PW91 predicts that Au2Cu (space group P-3m1) has a heat of formation of 0.02 eV/atom.

DFT (PBEsol) gives Ta2W3 (space group Fmmm) a calculated band gap of 0.00 eV.

AM05 predicts that GeC3Si6 (space group Cm) (remark: doubtful: it includes the strain energy of another functional's geometry) has a heat of formation of 0.27 eV/atom.

PET-OMat-S (machine-learned potential) gives a neutral Mn vacancy defect (VMn) in MnCo4Ni3 (space group P-4m2) (pure-element reservoirs, 32-atom supercell) a defect formation energy of 1.97 eV.

HSE06@PBE predicts that Sb2Se2Te (space group R3m) (remark: doubtful: the step to a band edge, which was taken from another method's bands, may not hold here) has a calculated band gap of 0.21 eV.

rev-vdW-DF2 predicts that a sheet of SnO (space group Pmn21) (1 layer) has an IP of 5.59 eV. In experiments on SnO (P4/nmm), the ionisation energy is 4.65 eV (film, p-type, measured in air, photoelectron spectroscopy in air).

DFT (PBE) gives the (100) surface of TiMoAl4 (space group P2/m) (12.2 Å film) a mean nearest-neighbor separation of 2.671 angstrom, a slab thickness between the outermost nuclei of 10.48 angstrom and a minimum interatomic distance of 2.616 angstrom.

DFT (PBEsol) gives InGaSb2 (space group P3m1) a V/N of 31.6 Å^3/atom.

revPBE gives the (001) surface of TiN (d_slab = 8.5 Å) a workfunction of 2.62 eV. When TiN (Fm-3m) is measured, the work function is 4.7 eV.

DFT (r2SCAN) gives La2Ti2O7 pyrochlore a V/N of 12.9 Å^3/atom. As measured, La2Ti2O7 (P21) has a volume of 12.65 Å³/atom (diffraction).

DFT (PBEsol) gives K2NaCl3 (space group P-3m1) a lattice constant a of 4.235 angstrom and a cell parameter along the c axis of 10.48 angstrom.

GW (G₀W₀@PBE) gives alpha-quartz SiO2 a calculated band gap of 8.83 eV. Experimentally, SiO2 (P3221) has a band gap of 9.0 eV (quartz, approximate).

HSE06@PBE predicts that MoWSe4 (space group P-6m2) has a calculated widest gap in the density of states around EF of 1.361 eV and a calculated energy of the lowest unoccupied state relative to the highest occupied state of 1.361 eV. In experiments on Mo0.5W0.5Se2 (monolayer, P63/mmc), the optical gap is 1.57 eV (monolayer, 300 K, photoluminescence).

DFT (PBEsol) gives the (11-20) surface of AlBAs2 (space group R3m) (7.4 Å film) an IP of 5.13 eV.

rVV10 gives neutral H in an interstitial position (H_{i}) in hexagonal graphite (C) (periodic cell with 36 atoms) a greatest distance moved by any host atom of 0.292 angstrom.

MACE-MPA-0+D3(BJ) (machine-learned potential) gives a 2D slab of PbSnO2 (space group P4/nmm) (3L) an energy of cleavage of 0.48 J m⁻².